Simulation summary

Sc3AlN4 [P4/mmm, No. 123], -1.2% strain applied along the [110] axis
functional: DFT (PBEsol)
mean transverse normal strain: 0.261 %

As2AlB3N6 [P3m1, No. 156], at 2 GPa
functional: r²SCAN+D4
DOS within ~0.4 eV of E_F: 0.176 states/eV per atom

Be2GaN2Cl [P-6m2, No. 187], lattice fixed to that of Be2LuN2Cl
functional: HSE06@PBE
theoretical minimum direct band gap: 1.983 eV

Mo3WS8 [Pmm2], -0.8% biaxial strain in the (010) plane
functional: HSE06@PBE
theoretical energy gap: 1.28 eV

Se [P3121, No. 152], (0001)-plane biaxial strain: +3%, cell clamped out of plane
functional: PBE+D3(BJ)
lowest q = 0 optical phonon frequency ν_opt (minus sign if imaginary): 113.5 cm⁻¹

Ce2SnS5 [Pbam, No. 55]
functional: DFT (PBEsol)
net spin moment: 0.17 Bohr magnetons per atom

α-Fe
functional: MACE-MPA-0 (machine-learned potential)
atomic volume: 11.9 Å^3/atom
experimental value: volume = 11.78 Å³/atom (298 K, diffraction)

Sb2Te3 [R-3m, No. 166]
functional: PET-OMAD-S+D3(BJ) (machine-learned potential)
lowest q = 0 optical phonon frequency ν_opt (minus sign if imaginary): 57.82 cm⁻¹

In5Au2Sb7 [R3m]
functional: MACE-MPA-0 (machine-learned potential)
enthalpy of formation: -0.05 eV atom⁻¹

Sr2TiMnO6 [P4/mmm, No. 123]
functional: DFT (PBE)
remark: not the ground state
net spin moment: 0.30 Bohr magnetons per atom

stishovite (SiO2) [P42/mnm, No. 136], at 5 GPa
functional: DFT (r2SCAN)
remark: without LO-TO splitting
highest optical phonon frequency at Γ: 977 cm⁻¹
experimental value: SiO2 (rutile (stishovite), P42/mnm) at ambient pressure: highest zone-centre phonon = 967 cm⁻¹ (Raman scattering)

BaSe [P63/mmc], at 0.5 GPa, started as wurtzite
functional: DFT (r2SCAN)
bulk elastic modulus: 32 GPa
experimental value: BaSe (Fm-3m) at ambient pressure: bulk modulus = 39.6 GPa (298 K, isothermal)

MgZnF4 [Cmmm, No. 65]
functional: DFT-LDA
lowest q = 0 optical phonon frequency ν_opt (minus sign if imaginary): 58.78 cm⁻¹

Ga5AlN6 [Cm, No. 8]
functional: GW (G0W0@PBE)
theoretical energy gap: 3.49 eV

Rb6GaAlO6 [Cm, No. 8], under biaxial strain of -2.4% in the (001) plane
functional: DFT (PBE)
CBM effective mass: 0.37 m_e

CoNiAl2 [P4/mmm, No. 123], sheared by +4.5% between the [100] and [001] axes
functional: DFT (PBE)
DOS within ~0.2 eV of E_F: 0.460 states/eV per atom
average band velocity magnitude at E_F: 4.839 10⁵ m/s
spin polarization near E_F: 19.35 %
maximum local spin moment: 0.524 Bohr magnetons
E_strain: 9.495 meV per atom
shear component of the stress tensor: 5.648 GPa